According to r2SCAN, RhSi (space group P21/c) has a density of 8.244 g/cm³, a mean distance to the nearest neighbour of 2.403 Å, a lattice constant a of 4.563 Å, a lattice constant b of 4.567 Å, a lattice constant c of 5.585 Å and a β of the conventional cell of 114.9 °. Measurements on RhSi (P21/c) find a = 4.589, b = 4.573, c = 5.524 Å (powder, on the paper's own axes). Measurements on RhSi (cubic, P213) find a density of 8.51 g/cm³.